DFT results

Formula & Symmetry & Case & experimental value & Method & Remark & Result \\
\hline
Li$_2$SiO$_3$ & No. 36 & (110) surface, 14.0 Å film & - & r2SCAN+D3(BJ) & - & electron affinity 1.04 eV \\
YMoN$_3$ & No. 40 & (100) surface, 3.7 Å film & - & r2SCAN+SOC & doubtful: it includes the strain energy of another functional's geometry & surface energy 1.18 J/m² \\
sulvanite-type Cu$_3$VTe$_4$ & - & - & a = 5.859 Å (powder) & r²SCAN & - & lattice constant a 5.905 Å \\
WMo$_2$VTe$_8$ & No. 156 & $\mathrm{v_{Te}}^{0}$ (site 4 of 8), 36-atom cell, from the pure elements & - & rVV10 & - & formation energy 1.91 eV \\
CaPd2GeSi & P4/nmm & neutral Pd vacancy (5-fold site), 30-atom cell, from the pure elements & - & PET-OMat-S (machine-learned potential) & - & formation energy 1.61 eV \\
α-Mg$_2$C$_3$ & - & (100) surface, 15.8 Å film & - & HSE06 & - & mean distance to the nearest neighbour 1.656 Å; distance between the film's outermost nuclei 15.03 Å; shortest distance between two atoms 1.283 Å \\
CsPtF6 & - & (11-20) film, about 8 Å thick (on the ordered crystal's own axes) & - & PBEsol & - & density of states within about 0.2 eV of the Fermi level 1.807 states/eV per atom \\
Cs2MoOF5 & - & (100) film, about 10 Å thick ({110} on the underlying cubic axes), with Br for the outermost F & - & r²SCAN & - & ionization potential 5.61 eV \\
In$_2$Ga$_3$As$_4$Sb & No. 8 & $\mathrm{Cu_{i}}^{0}$, 30-atom cell, from the pure elements & - & r2SCAN+rVV10 & - & formation energy 1.87 eV \\
Mg6RhAg2 & P-3m1 & neutral Rh-on-Ag antisite, 36-atom cell & - & r²SCAN & - & mean outward shift of the defect site's first shell of neighbours -0.057 Å; largest shift of a host atom 0.123 Å \\
Ti$_4$FeNi & No. 123 & (110) surface, 8.4 Å film & - & HSE06 & - & density of states within about 0.2 eV of the Fermi level 0.707 states/eV per atom \\
TaMoReS6 & - & neutral Mo-on-S antisite (next to 1 Re and 2 Ta) in a sheet, 27-atom cell & - & LDA & - & net spin moment of the cell 2 μB; largest spin moment on one atom 1.483 μB \\